First-principles data

formula; space group; case; experimental value; functional; remark; result
wurtzite indium monoarsenide; -; +3% biaxial strain in the (0001) plane; unstrained InAs (F-43m): volume = 27.79 Å³/atom (diffraction); PET-OMAD-S (machine-learned potential); -; volume 29.5 Å³/atom
Pb2GeSiO8; Pm; -; -; MACE-MPA-0 (machine-learned potential); -; bulk modulus 154 GPa
NaAgPdH₄; I4̄m2; -; -; DFT-LDA; doubtful: it includes the strain energy of another functional's geometry; formation energy -0.11 eV/atom
Fe6Co2PtNi3; Pm; +1.2% biaxial strain in the (001) plane; -; DFT (PBE); -; net magnetic moment 1.77 μB/atom
Y₂Al₂GeSi; C2/m; -1.5% biaxial strain in the (100) plane; -; DFT (PBE); -; "longest distance from Si to its first shell of neighbours 3.048 Å; strain normal to the (100) plane 0.634 %"
Hf₂SnGeO₈; Immm; -1.2% uniaxial strain along [100]; -; DFT (PBEsol); -; "longest distance from Hf to its first shell of neighbours 2.089 Å; mean transverse strain 0.397 %"
A-type Y2O3; P-3m1; -; Y2O3 (Ia-3): band gap = 5.8 eV; DFT-LDA; -; computed smallest direct gap 4.695 eV
manganese monotelluride (MnTe); P6₃/mmc; -1% biaxial strain in the (0001) plane; MnTe (P63/mmc): ordered moment = 4.62 μB (for Mn, at 2 K, by neutron diffraction, on a single crystal); r2SCAN meta-GGA; doubtful: the result may owe much to the strain of another method's geometry; "density of states within about 0.2 eV of the Fermi level 0.038 states/eV per atom; largest spin moment on one atom 4.086 μB"